DFT results

RbLaSe₂ (space group R-3m) was studied in PET-OMAD-S (machine-learned potential), where its cell volume per atom equals 33.2 Å³/atom. In the lab, RbLaSe2 (R-3m) shows a volume of 33.60 Å³/atom (153 K, diffraction).

Within DFT (LDA), L12 AlCu3 (space group Pm-3m) is found to have a cell volume per atom of 11.6 Å³/atom.

Rb₂HgO₂ (space group I4/mmm) was studied in DFT (PBE), where its cell volume per atom equals 25.9 Å³/atom. When it is measured, the volume is 24.20 Å³/atom (diffraction).

Within DFT (PBEsol), RhAl (space group R-3m) is found to have a cell volume per atom of 13.1 Å³/atom.

Within PET-OMAD-S (machine-learned potential), ScAg₂Mg (space group Fm-3m) is found to have a cell volume per atom of 18.4 Å³/atom.

Within PET-OMAD-S (machine-learned potential), ordered Li₂Te₀.₂₅S₀.₇₅ (space group Pm-3m) is found to have a cell volume per atom of 16.8 Å³/atom.

Pt (space group Fm-3m) (+1.2% (001) biaxial strain) was studied in DFT (PBE), where its cell volume per atom equals 15.8 Å³/atom. Experiment gives unstrained Pt (Fm-3m) a volume of 15.09 Å³/atom (diffraction).

Within DFT (r2SCAN), ZrNiSn half-Heusler is found to have a cell volume per atom of 19.0 Å³/atom. In experiments on it, the volume is 19.04 Å³/atom (diffraction).

Within PBE+D3, InGaN2 (space group R3m) (+1% uniaxial strain along [0001]) is found to have a cell volume per atom of 13.9 Å³/atom.

Within PET-OMAD-S (machine-learned potential), Zr₃TaC₄ (space group Pm-3m) is found to have a cell volume per atom of 12.2 Å³/atom.

rock-salt SrS (space group Fm-3m) (+3.6% biaxial strain in the (001) plane) was studied in DFT (PBEsol), where its cell volume per atom equals 28.2 Å³/atom. In experiments on unstrained SrS (Fm-3m), the volume is 27.14 Å³/atom (diffraction).

Within optB88-vdW, CaAl₂Ga₂ (space group P-3m1) is found to have a cell volume per atom of 22.5 Å³/atom. In the lab, CaAl2Ga2 (I4/mmm) shows a volume of 20.16 Å³/atom (diffraction).

HfNiGe (space group F-43m) (-1.2% (001) biaxial strain) was studied in PET-OMat-S (machine-learned potential), where its cell volume per atom equals 16.4 Å³/atom.

rocksalt ScSe (space group Fm-3m) was studied in DFT (PBEsol), where its cell volume per atom equals 19.6 Å³/atom. In the lab, it shows a volume of 20.09 Å³/atom (diffraction).

Within PBEsol+D3(BJ), w-InN (under 10 GPa pressure) is found to have a cell volume per atom of 14.5 Å³/atom. Experiment gives InN (P63mc) at ambient pressure a volume of 15.39 Å³/atom (diffraction).

wurtzite ZnO (space group P63mc) (+1% uniaxial strain along [0001]) was studied in LDA+U, where its cell volume per atom equals 11.5 Å³/atom. In the lab, unstrained ZnO (P63mc) shows a volume of 11.90 Å³/atom (293 K, diffraction).